First-principles data

CHGNet 0.3.0 (machine-learned potential) gives SrFeCO2 in P4/mmm (+0.75% uniaxial strain along [001]) a mean atomic volume of 12 Å3/atom.
MACE-MPA-0 (machine-learned potential) predicts that monoclinic LaSb₃O₈ in Cm, #8 has a min. optical phonon freq. at Γ (imag. as negative) of -66.86 1/cm.
PBE gives tetragonal terbium arsenide in I4/mmm, #139 a mass density of 7.678 g/cc, a mean NN distance of 2.933 Å, a cell parameter a of 4.153 Å, a c-axis lattice parameter of 5.866 Å and an average As-site bond length (6 nearest neighbors) of 2.935 Å.
WC gives L12 Fe₃Ga in Pm3̄m, #221 an average DOS within approximately ±0.2 eV of the Fermi level of 0.438 states/eV per atom, a DOS spin polarization near E_F of -36.91 % and a largest single-site spin moment (m_max) of 2.396 μ_B. When Fe3Ga (Fm-3m) is measured, the ordered moment is 1.7 μB (for Fe).
PBEsol gives orthorhombic VSnS₄ in Cmmm, #65 (at 1.5 GPa) a net magnetization of 0.2 Bohr magnetons per atom.
PBEsol predicts that tetragonal Ba₂TiTaO₆ in P4/mmm, #123 has a mean atomic volume of 13 Å3/atom.
PBE+D3(BJ) gives monoclinic NbPt₃S₆Se₂ in P2/m, #10 (-3% biaxial strain in the (100) plane) (remark: doubtful) an average DOS within approximately ±0.4 eV of the Fermi level of 0.341 states/eV per atom and a total energy per atom referenced to zero strain of 13.79 meV atom⁻¹.
HSE06@PBE gives monoclinic SiGe₅N₈ in Pm, #6 (+1% biaxial strain in the (001) plane) a calculated lowest direct bandgap of 4.011 eV.